First-principles data

The (11-20) surface of GaBAsSb in R3m (7.6 Å film) was studied in PBE+D3(BJ) (remark: doubtful: it includes the strain energy of another functional's geometry), where its surface energy equals 0.94 J/m2.
A (1 0 0)-oriented surface of HfTiSi<sub>2</sub> in #31 (7.4 Å film) was studied in PW91, where its work function equals 3.79 eV.
A (1 1 0)-oriented surface of NaCl-type tin antimonide (12.9 Å film) was studied in DFT (PBEsol), where its surface energy equals 0.47 J/m2.
Within r2SCAN meta-GGA, scandium zirconate in #148 (remark: doubtful: it includes the strain energy of another functional's geometry) is found to have a formation energy of -3.76 eV/atom.
AlGaO3 in R3c was studied in DFT-LDA, where its computed band gap equals 3.90 eV. In the lab, AlGaO3 (alloy, R-3c) shows a band gap of 6.45 eV (film, XPS energy-loss onset).
A substitutional I impurity at the Se site (site 1 of 3) in a sheet of antimony(III) selenide (8.33% I) was studied in HSE06 hybrid DFT (remark: doubtful), where its computed widest gap near the Fermi level equals 0.793 eV.
Within PET-OMat-S+D3(BJ) (machine-learned potential), SnSi<sub>3</sub>C<sub>4</sub> in #215 is found to have a shear modulus (Hill average) of 151.3 GPa, a Young's modulus (Hill average) of 358.0 GPa, a highest zone-centre vibration of the computed cell of 800.5 cm⁻¹, an energy of mixing from SiC and SnC in the F-43m structure of 96.00 meV/atom, a Poisson's ratio (Hill average) of 0.183 and a Vickers hardness (empirical estimate) of 22.85 GPa.
A (1 0 0)-oriented surface of titanium monoaluminide in #129 (8.4 Å film) was studied in DFT (PBEsol), where its density of states within about 0.2 eV of the Fermi level equals 0.992 states/eV per atom.
Zr<sub>2</sub>Sc<sub>2</sub>InGa in #187 was studied in DFT (PBE), where its density equals 5.857 g/cm³, its mean distance to the nearest neighbour equals 2.900 Å, its lattice constant a equals 4.967 Å, its lattice constant c equals 6.062 Å, its mean distance from Sc to its 11 nearest neighbours equals 3.201 Å and its mean distance from Zr to its 11 nearest neighbours equals 3.103 Å.
Within r2SCAN meta-GGA, β-disodium disulfide is found to have a formation energy of -1.03 eV/atom. As measured, it has a formation enthalpy of -398 kJ/mol for Na2S2 (powder, 298.15 K, experimental value quoted from the National Bureau of Standards tables).
Within MACE-MPA-0+D3(BJ) (machine-learned potential), Ge substituting for Al in delafossite CuAlO2 in R-3m (under +0.8% of biaxial strain in the (0001) plane, 1 in 7) is found to have a substitution energy of 4.25 eV.
Within DFT (PBEsol), CoIrSi<sub>2</sub> in #31 is found to have a density of 10.07 g/cm³, a mean distance to the nearest neighbour of 2.310 Å, a lattice constant a of 3.019 Å, a lattice constant b of 5.426 Å, a lattice constant c of 6.190 Å and a mean distance from Ir to its 6 nearest neighbours of 2.409 Å.
Sc<sub>2</sub>AsPO<sub>8</sub> in #119 was studied in MACE-MPA-0 (machine-learned potential), where its shear modulus (Hill average) equals 64.44 GPa, its Young's modulus (Hill average) equals 167.8 GPa, its highest zone-centre vibration of the computed cell equals 998.9 cm⁻¹, its energy of mixing from ScPO4 and ScAsO4 in the I41/amd structure equals 1.532 meV/atom, its Poisson's ratio (Hill average) equals 0.302 and its longitudinal speed of sound in a polycrystal equals 7.640 km/s.
PdNiGeSi in #25 was studied in DFT (PBEsol), where its lattice constant a equals 3.266 Å, its lattice constant b equals 3.302 Å, its lattice constant c equals 4.975 Å, its density equals 8.227 g/cm³, its mean distance to the nearest neighbour equals 2.441 Å and its shortest distance between two atoms equals 2.424 Å.
A (110) film of FeRh (about 10 Å thick, with Al for the outermost Fe) was studied in DFT (PBEsol), where its density of states within about 0.2 eV of the Fermi level equals 0.793 states/eV per atom, its spin polarisation near the Fermi level equals -45.37 % and its largest spin moment on one atom equals 3.131 μB.
Within DFT (PBE), a (0 1 0)-oriented surface of Y<sub>2</sub>Sc<sub>3</sub>AlN<sub>6</sub> in #12 (14.6 Å film) is found to have an ionization potential of 2.85 eV.
Cs4Br3Cl in Im-3m was studied in DFT (PBEsol), where its volume equals 37.1 Å³/atom.
A substitutional F impurity at the O site (next to 1 Si) in MoSiO<sub>4</sub> in #65 (12.5% F) was studied in DFT (PBE) (remark: doubtful: the cells may differ in a second way, such as a distortion that only some of them made, so their differences needn't come from the stated change), where its density of states within about 0.4 eV of the Fermi level equals 0.235 states/eV per atom.
Within DFT (PBEsol), ZnN<sub>4</sub>H<sub>8</sub>Br<sub>2</sub> in #12 is found to have a computed widest gap near the Fermi level of 4.230 eV and a computed gap between filled and empty levels of 4.230 eV.
W<sub>3</sub>MoSe<sub>8</sub> in #25 was studied in rev-vdW-DF2, where its lattice constant a equals 3.303 Å, its lattice constant b equals 13.07 Å and its lattice constant c equals 5.721 Å.
LaBiPb<sub>2</sub> in #123 was studied in r2SCAN+SOC (remark: doubtful: it includes the strain energy of another functional's geometry), where its energy of mixing from LaPb3 and LaBi3 in the Pm-3m structure equals -13.51 meV/atom.
GeSn<sub>3</sub>O<sub>8</sub> in #10 was studied in DFT (PBEsol), where its shear modulus (Hill average) equals 94.98 GPa and its Young's modulus (Hill average) equals 246.0 GPa.
Within PBE0, a neutral O vacancy (2-fold site) in CuTaO3 in Cmcm (30-atom cell) is found to have a computed widest gap near the Fermi level of 3.123 eV and a computed gap between filled and empty levels of 3.123 eV. Measurements on undoped CuTaO3 (R-3c) find a band gap of 2.23 eV (powder, diffuse reflectance).
A (0 0 1)-oriented surface of B1 hafnium monocarbide (11.5 Å film) was studied in DFT-LDA (remark: doubtful: it includes the strain energy of another functional's geometry), where its surface energy equals 2.14 J/m2. Experimentally, HfC (phase not stated) has a mean surface energy of 2.13 J/m² (1723 K, multiphase equilibrium).
A 2D slab of ScSbSe<sub>2</sub>Te in #160 (1 layer) was studied in r2SCAN+rVV10 (remark: doubtful), where its electron affinity equals 4.77 eV.
Ge substituting for Sb in rhombohedral Sb in R-3m (1 in 32) was studied in DFT (PBEsol), where its lattice constant a equals 4.289 Å, its lattice constant c equals 11.10 Å, its mean distance from the doped site to its 6 nearest neighbours equals 2.999 Å and its change in volume per atom equals -0.993 %.
Ti<sub>3</sub>Mo<sub>3</sub>Al<sub>2</sub>C<sub>4</sub> in #156 was studied in MACE-MPA-0 (machine-learned potential), where its elastic constant C44 equals 104.0 GPa and its Poisson's ratio (Hill average) equals 0.249.
Within r2SCAN meta-GGA, a substitutional In impurity at the Si site (site 2 of 3) in GeSi<sub>5</sub>C<sub>5</sub>Sn in #146 (1 in 10) is found to have a lattice constant a of 5.787 Å, a lattice constant c of 16.30 Å, a mean distance from the doped site to its 3 nearest neighbours of 2.160 Å and a change in volume per atom of 3.798 %.
A (1 0 0)-oriented surface of orthorhombic nickel monosilicide in #62 (5.1 Å film) was studied in DFT (PBE) (remark: doubtful: it includes the strain energy of another functional's geometry), where its surface energy equals 2.23 J/m2.
Within r2SCAN+rVV10, GeSnSiN<sub>4</sub> in #8 (remark: doubtful) is found to have a hole mass (harmonic mean over directions) of 0.983 m_e.
Within HSEsol, the (11-20) surface of Cr2SbTe in P-6m2 (6.0 Å film) is found to have a computed band gap of 0.00 eV.
Within DFT (PBEsol), a substitutional Pt impurity at the Ru site in NbRuAl<sub>2</sub> in #119 (1 in 8) is found to have a density of states within about 0.4 eV of the Fermi level of 0.539 states/eV per atom.